DFT results

1. PbZnTe2 (space group R3m): rev-vdW-DF2 calculated Eg (direct) 1.438 eV
2. CsNaCl2 (space group R-3m): HSE06@PBE calculated Eg (direct) 5.849 eV
3. HfGeTi2O8 (space group Pmm2): HSE06 hybrid DFT calculated Eg (direct) 3.873 eV
4. tetragonal NaYO2 (sodium yttrium oxide) (space group I4_1/amd, no. 141): rSCAN calculated Eg (direct) 4.875 eV
5. SnSiO4 (space group F-43m): HSE06+D3(BJ) calculated Eg (direct) 4.854 eV
6. tetragonal ZrSnSi2O8 (space group I-4m2, no. 119): HSE06 hybrid DFT calculated Eg (direct) 4.670 eV
7. tetragonal ordered AuCl0.5Br0.5 (space group I4_1md, no. 109), under biaxial strain of -2.4% in the (001) plane: PBE0@PBE calculated Eg (direct) 3.584 eV
8. tetragonal palladium monoxide: PBE0 calculated Eg (direct) 1.673 eV [experiment: band gap = 1.0 eV]
9. monoclinic MoHfO5 (space group Pm, no. 6), under biaxial strain of +1.5% in the (001) plane: HSE06@PBE calculated Eg (direct) 2.353 eV
10. cubic argentous oxide: HSE06 hybrid DFT calculated Eg (direct) 1.240 eV [experiment: band gap = 1.35 eV (approximate)]
11. tetragonal ordered In0.5Ga0.25Al0.25N (space group I-4, no. 82): PBE0@PBE calculated Eg (direct) 2.649 eV
12. antifluorite lithium sulphide: GW (G0W0 from PBE) calculated Eg (direct) 6.072 eV
13. trigonal ordered GaTe0.25Se0.75 (space group P3m1, no. 156), -1.5% uniaxial deformation along [1-100]: PBE+D4 calculated Eg (direct) 0.535 eV
14. rhombohedral ordered Sn1.5Ge1.5N4 (space group R3, no. 146): HSE06 hybrid DFT calculated Eg (direct) 1.665 eV
15. orthorhombic ordered GeZr0.5Ti0.5O3 (space group Pmm2, no. 25): LAK calculated Eg (direct) 2.520 eV
16. bct elemental silicon (space group I4/mmm, no. 139): HSE06 hybrid DFT (remark: doubtful: the step to a band edge, which was taken from another method's bands, may not hold here) calculated Eg (direct) 0.967 eV [experiment: Si (phase not stated): smallest direct gap = 3.4 eV (4 K)]
17. orthorhombic ordered Mg0.25Zn0.5Hg0.25Se (space group Pmm2, no. 25), under biaxial strain of +1% in the (001) plane: WC calculated Eg (direct) 0.574 eV
18. CdI2-type hafnium(IV) selenide, strained +2.25% in shear between [11-20] and [0001]: GW (G0W0 from PBE) calculated Eg (direct) 2.079 eV [experiment: unstrained HfSe2 (1T, P-3m1): smallest direct gap = 2.02 eV (reflectivity)]
19. Rb2TeI6 (space group Fm-3m): HSE06@PBE calculated Eg (direct) 2.207 eV
20. SrMgHfTiO6 (space group F-43m): PBE+SOC calculated Eg (direct) 1.651 eV
21. ZnSc2SiO6 (space group I4/m), at 4 GPa: HSE06+D3(BJ) calculated Eg (direct) 4.098 eV
22. Ba2SnTiO6 (space group P4/mmm): rSCAN calculated Eg (direct) 3.292 eV
23. rhombohedral InGaO3 (space group R3c, no. 161): HSE06@PBE calculated Eg (direct) 3.345 eV [experiment: InGaO3 (β-Ga2O3 type, C2/m): band gap = 3.3 eV (approximate)]
24. orthorhombic SnPbCsCl5 (space group Fmmm, no. 69): PBE0 calculated Eg (direct) 4.801 eV